First-principles data

[r2SCAN+D3] C15 TaV2 (Fd-3m): B_0 = 216 GPa [experiment: bulk modulus 194 GPa (resonant ultrasound spectroscopy)]
[r2SCAN, Reuss's bound at 300 K] zinc blende aluminum arsenide (F4̄3m): B_0 = 74 GPa [experiment: bulk modulus 75.3 GPa]
[PET-OMat, Reuss's bound at 300 K, on a structure that the potential relaxed and DFT didn't] osmium (P6₃/mmc): B_0 = 376 GPa [experiment: bulk modulus 412 GPa]
[PBEsol, Reuss's bound at 300 K, on the crystal relaxed again in that] hcp gadolinium (P6₃/mmc): B_0 = 34 GPa [experiment: bulk modulus 38.3 GPa (298 K, isothermal)]
[r2SCANh] ErPdSb (F-43m): B_0 = 102 GPa
[revTPSS] epsilon-iron monosilicide: B_0 = 247 GPa [experiment: bulk modulus 160 GPa (B20, powder, neutron diffraction)]
[revPBE] hP12-tungsten diboride: B_0 = 315 GPa [experiment: bulk modulus 349 GPa (powder, ultrasonic)]
[B3LYP, Reuss's bound, as under hydrostatic pressure] alpha-lithium iridate (C2/m): B_0 = 115 GPa [experiment: bulk modulus 106 GPa (single crystal, synchrotron single-crystal XRD to 3.8 GPa)]
[r2SCAN+D3, Reuss's bound, as under hydrostatic pressure] dicalcium nitride (R3̄m): B_0 = 36 GPa [experiment: bulk modulus 45 GPa (synchrotron powder XRD in a diamond-anvil cell at room temperature)]
[HSE06+D3] La3S4 (I-43d): B_0 = 93 GPa [experiment: bulk modulus 74 GPa]
[r2SCAN+D4] gillespite I (BaFeSi₄O₁₀): B_0 = 92 GPa [experiment: bulk modulus 62 GPa (gillespite I (tetragonal), single crystal, isothermal, static compression)]
[r2SCAN] diamond-cubic germanium: B_0 = 72 GPa [experiment: bulk modulus 77 GPa (diamond structure, single crystal)]
[optB86b-vdW] matlockite-type strontium chlorofluoride: B_0 = 55 GPa [experiment: bulk modulus 61 GPa]
[optB88-vdW] Li2B4O7 (I41cd): B_0 = 42 GPa
[PBE0] B2 cobalt aluminide (Pm3̄m): B_0 = 125 GPa [experiment: bulk modulus 162 GPa (CsCl type)]
[r2SCAN+rVV10] gamma-Ni₃₁Si₁₂: B_0 = 230 GPa